Simulation summary

Compound & Symmetry & System & Functional & Remark & Result & experimental value \\
\hline
thallium bismuth ditelluride (TlBiTe$_2$) & R3m & temperature: 300, bands: hse06, carriers: holes, doping: 19 & r2SCAN's bands fitted to HSE06's (with spin-orbit coupling) & - & E$_g$ used (HSE06+SOC) 0.06 eV & - \\
KFePt$_2$O$_6$ & P-31m & temperature: 300 & Boltzmann equation in r2SCAN+U & without scattering by spins & r2SCAN+U BTE lattice thermal conductivity κ$_{lat}$ at 300 K, averaged over x, y and z 5.94 W/m·K; lattice thermal conductivity along the least conductive direction at 300 K (r2SCAN+U) 0.99 W/m·K; κ$_L$,max/κ$_L$,min (r2SCAN+U, 300 K) 8.5 & - \\
ordered In$_{0.25}$Ga$_{0.75}$N & Pmn2$_1$ & - & hybrid DFT (HSE06) & - & calculated bandgap 2.35 eV & In0.25Ga0.75N (alloy, P63mc): band gap = 2.55 eV (film, 105 nm, 295 K, optical transmission) \\
NaAu$_2$Tl & Cmcm & - & DFT (r2SCAN) & - & average volume per atom 23.2 Å3/atom & - \\
BaEuF$_4$ & P2$_1$/m & - & hybrid DFT (HSE06) & - & calculated bandgap 3.41 eV & - \\
LaNb3O6 & P63/mcm & - & HSE06, of the electrons alone, at long wavelengths & - & linear birefringence 1.057; index of refraction 2.815 & - \\
Ca2FePdH6 & C2/m & - & Boltzmann transport at a constant relaxation time (r2SCAN's bands fitted to HSE06's, with spin-orbit coupling) & - & (S²σ)_max for electron doping (CRTA, τ = 10 fs, T = 600 K) 31.7 μW/(cm K²); n-type PF_max (best axis, 600 K, τ = 10 fs) 33.8 μW/(cm K²); peak thermoelectric power factor (PF) for holes at 600 K with a constant relaxation time of 10 fs 26.7 μW/(cm K²); p-type PF_max (best axis, 600 K, τ = 10 fs) 40.6 μW/(cm K²); electron transport effective mass at 600 K and a carrier density of 10²¹ cm⁻³ 0.79 m0; CRTA Seebeck coefficient α at an n-type doping level of 10²¹ cm⁻³ and 600 K -88 μV/K & - \\
orthorhombic calcium titanium trioxide & Pnma & - & PBEsol, harmonic & - & PBEsol frequency of the lowest zone-center optical mode (imaginary given as negative) 32 1/cm; highest Γ-point phonon frequency without LO-TO splitting (PBEsol) 798 1/cm; lowest phonon frequency at cell-doubling q-points (PBEsol, negative if imaginary) 62 1/cm; largest imaginary phonon frequency from PBEsol (shown as negative, 0 if none) 0 1/cm; PBEsol highest phonon frequency ω$_{max}$ 798 1/cm; PBEsol mean phonon frequency ⟨ω⟩ 338 1/cm & - \\
TlAu3Ga2O6 & P63/mcm & - & hybrid DFT (HSE06) & - & calculated smallest direct gap 0.49 eV; calculated band gap in the presence of spin-orbit coupling 0.27 eV & - \\
LaMgIO$_6$ & P312 & temperature: 300 & hybrid DFT (HSE06) & - & HSE06 lattice thermal conductivity κ$_{lat}$ in the c direction at 300 K from the phonon Boltzmann equation 6.44 W/m·K & - \\
HgTa3O7F3 & Amm2 & (011) surface & DFT (r2SCAN) & - & specific surface energy 0.44 J m⁻² & - \\
MgBi$_2$ & I4$_1$22 & - & r2SCAN+rVV10 & - & formation enthalpy -0.11 eV per atom & - \\
Be4B6O12S & I-43m & temperature: 300 & Boltzmann equation in the hybrid HSE06 & - & HSE06 mean relative line width of the phonon modes at 300 K from the Peierls-Boltzmann equation 0.24 % & - \\
Rb$_2$HfGe$_3$O$_9$ & P6$_3$/m & - & r2SCANh & - & formation enthalpy -2.35 eV per atom & - \\
NaBeB3O6 & Pna21 & - & DFT (r2SCAN) & - & highest longitudinal piezoelectric stress constant 0.46 C/m²; piezoelectric voltage coefficient g$_{33}$ along the direction of its maximum 393.6 mV m/N; hydrostatic piezoelectric charge coefficient 20.4 pC/N; max. k_t² 10.7 %; maximum thickness-shear mode (TSM) coupling k² 6.3 %; maximum e$_{31}$,f 0.68 C/m² & - \\
AgCuB2Se4 & P2221 & - & DFT (r2SCAN) & - & bulk elastic modulus 88 GPa & - \\
LiAlTi$_2$O$_6$ & R3 & - & DFT (r2SCAN) & - & modulus of rigidity (G) 100 GPa; Young's modulus 253 GPa & - \\
CaMo2O4 & Pnma & temperature: 300 & Boltzmann equation in PET-OMat, on a structure that the potential relaxed and DFT didn't & - & MLIP-BTE fraction of phonon thermal conductivity arising from intermode tunneling at 300 K 6.00 %; four-phonon scattering fraction for heat-carrying phonons at 300 K (BTE, MLIP) 16.0 %; MLIP-BTE mean free path Λ$_{50}$ at 50% thermal conductivity accumulation at 300 K 19.9 nm; lattice thermal conductivity along the a axis at 300 K from the Boltzmann transport equation with a machine learning interatomic potential 3.28 W/m·K; lattice thermal conductivity along the b axis at 300 K from the Boltzmann transport equation with a machine-learning potential 12.31 W/m·K; MLIP-based BTE lattice thermal conductivity along c at 300 K 5.05 W/m·K & - \\
Tl$_3$InSb$_2$Te$_2$Se$_4$ & P2/m & - & DFT (r2SCAN) & - & calculated bandgap 0.53 eV & - \\
BaAg$_8$ & Cmmm & - & DFT (r2SCAN) & - & modulus of rigidity (G) 17 GPa; Young's modulus 48 GPa & - \\
YGeAsO$_6$ & P312 & - & hybrid DFT (HSE06) & - & calculated smallest direct gap 6.38 eV; mass density 5.48 g/cm³; energy relative to competing phases 38 meV atom⁻¹ & - \\
(11-20)-oriented Hf$_3$Ta$_2$Si$_3$B surface & P6$_3$/mcm & - & DFT (r2SCAN) & - & vacuum work function 4.33 eV & - \\
BaTeF$_6$ & P2$_1$/m & - & DFT (r2SCAN) & - & average volume per atom 15.5 Å3/atom & BaTeF6 (Fdd2): volume = 16.11 Å³/atom (diffraction) \\
CdAl$_4$P$_4$S & R3m & - & DFT (r2SCAN) & - & calculated smallest direct gap 2.85 eV & - \\
Cs$_2$GeH$_3$ & P3m1 & - & DFT (r2SCAN) & - & mass density 2.33 g/cm³; energy relative to competing phases 96 meV atom⁻¹; cohesive energy of the solid 2.19 eV per atom; electronic DOS g(E$_F$) 0.28 per eV per atom & - \\
Li2MgGa & P4/nmm & - & r2SCAN, from the optical spectrum & - & plasma frequency of the conduction electrons 6.32 eV & - \\
Ti$_2$Sn$_3$O$_{10}$ & Pca2$_1$ & - & DFT (r2SCAN) & - & net magnetization 0.00 μB/atom & - \\
Zr$_5$S$_8$ & R-3m & - & r2SCAN, from the Fermi surface & - & ⟨ħω_p⟩ 3.66 eV & - \\
MgHgCd & I4mm & - & r2SCAN+rVV10 & - & bulk elastic modulus 57 GPa & - \\
Ta$_2$AsTe & P-6m2 & - & DFT (r2SCAN) & - & net magnetization 0.00 μB/atom & - \\
Sr2AuTe & R-3m & - & G0W0@r2SCAN & - & G0W0 quasiparticle lifetime of electrons 2 eV above the Fermi level 1.9 fs; electron λ$_{inel}$ (2 eV, G₀W₀) 0.8 nm; electron λ$_{inel}$ (5 eV, G₀W₀) 0.7 nm & - \\
(10-1)-oriented Ta$_4$As$_3$ surface & C2/m & - & r2SCAN+rVV10 & - & specific surface energy 1.07 J m⁻² & - \\